Task: estimate the DFT (r2SCAN) result for Ca4HgPb2 [R-3m].
Answer: volume 32.1 Å³/atom

Task: estimate the PET-OMat-S+D3(BJ) (machine-learned potential) result for TlGaSSe [P6₃mc] (+2.4% uniaxial strain along [11-20]).
Answer: volume 25.9 Å³/atom

Task: estimate the rev-vdW-DF2 result for Sr₃Bi₂Se₆ [R-3m] (+1.2% uniaxial strain along [1-100]).
Answer: volume 29.9 Å³/atom

Task: estimate the DFT-PBEsol result for Lu₂SnO [P4/nmm] (+4.5% uniaxial strain along [110]).
Answer: volume 20.7 Å³/atom

Task: estimate the SevenNet-0 (machine-learned potential) result for CoNiAgCu [Pmm2].
Answer: volume 12.9 Å³/atom

Q: What does rev-vdW-DF2 give for ZrSn₃SSe₇ [Cm]?
A: The volume is 25.8 Å³/atom.

Task: estimate the PET-OMAD-S (machine-learned potential) result for LiCN [Cc] (at 0.5 GPa).
Answer: volume 13.7 Å³/atom
Experiment gives LiCN (Pnma) at ambient pressure a volume of 17.69 Å³/atom (diffraction).

Q: What does DFT (r2SCAN) give for NaLaZr₂O₆ [R3] (-1.5% uniaxial strain along [1-100])?
A: The volume is 13.5 Å³/atom.

Q: What does DFT-PBEsol give for BaCdAu₂As₂ [P-3m1]?
A: The volume is 22.6 Å³/atom.

Q: What does r2SCAN+D3(BJ) give for C₈H₃₂N₄O₁₆P₄ [I-4]?
A: The volume is 8.7 Å³/atom.

Q: What does DFT (r2SCAN) give for Pb₃GeSn₂ [P3m1]?
A: The volume is 36.3 Å³/atom.

Q: What does PET-MAD-S 1.6+D3(BJ) (machine-learned potential) give for CsNa₂PSe₄ [I-42m]?
A: The volume is 30.1 Å³/atom.

Task: estimate the HSE06+D3 result for SiCl₄ [I-43m].
Answer: volume 36.7 Å³/atom

Q: What does PET-OMat-S (machine-learned potential) give for InGa₆Sb₄As₃ [R3m]?
A: The volume is 28.2 Å³/atom.

Task: estimate the HSE06+D3 result for CHI₃ [P6₃] (at 3 GPa).
Answer: volume 25.1 Å³/atom

Q: What does HISS give for V₇Sn [I4/mmm]?
A: The volume is 13.8 Å³/atom.

Q: What does MACE-MPA-0 (machine-learned potential) give for Hf₂Zr₂Al₃ [P6/mmm] (+2% biaxial strain in the (0001) plane)?
A: The volume is 19.9 Å³/atom.

Q: What does PET-OMat-S (machine-learned potential) give for Ba2Au2Te2Se [C2/m]?
A: The volume is 36.3 Å³/atom.

Task: estimate the rev-vdW-DF2 result for BiAs₂InSe₂Te₄ [Pm].
Answer: volume 29.0 Å³/atom

Q: What does hybrid DFT (HSE06) give for HfIrIn5 [P4/mmm]?
A: The volume is 21.7 Å³/atom.

Task: estimate the DFT (r2SCAN) result for KScS₂ [P6₃/mmc].
Answer: volume 23.0 Å³/atom
When KScS2 (R-3m) is measured, the volume is 22.76 Å³/atom (292 K, diffraction).

Q: What does DFT-PBEsol give for Ga₅Al₂As₄Bi₃ [R3m]?
A: The volume is 26.4 Å³/atom.

Task: estimate the PET-OMat-S (machine-learned potential) result for Sc₄PtCo₂Ga [R-3m].
Answer: volume 17.0 Å³/atom

Q: What does PET-OMAD-S (machine-learned potential) give for ordered SnS₀.₂Se₀.₈ [C2/m] (at 3 GPa)?
A: The volume is 24.5 Å³/atom.

Task: estimate the r2SCAN+rVV10 result for Ni₅LiP [P4/mmm] (+4.5% uniaxial strain along [110]).
Answer: volume 11.1 Å³/atom

Q: What does DFT-PBEsol give for Co₇Ag [P-6m2]?
A: The volume is 11.1 Å³/atom.

Q: What does PET-OMat-S (machine-learned potential) give for MgLu₃Rh₃Cu₂ [Amm2] (+1.6% biaxial strain in the (001) plane)?
A: The volume is 18.4 Å³/atom.

Task: estimate the DFT-PBEsol result for Sr₂ZrPdO₆ [P4/mmm] (P4/mmm order with 33% unlike pairs).
Answer: volume 13.3 Å³/atom

Task: estimate the r2SCAN+D4 result for α-CO [P2₁3] (-2.4% uniaxial strain along [001]).
Answer: volume 20.1 Å³/atom

Task: estimate the DFT-PBEsol result for CuGa₂PSe₂ [I-4m2].
Answer: volume 21.0 Å³/atom

Task: estimate the DFT-PBEsol result for TiMnO₃-II.
Answer: volume 10.5 Å³/atom
Experiment gives TiMnO3 (R-3) a volume of 10.89 Å³/atom (diffraction).

Task: estimate the MACE-MPA-0+D3(BJ) (machine-learned potential) result for CdV2O6 [Amm2].
Answer: volume 17.6 Å³/atom
When CdV2O6 (C2/m) is measured, the volume is 12.01 Å³/atom (diffraction).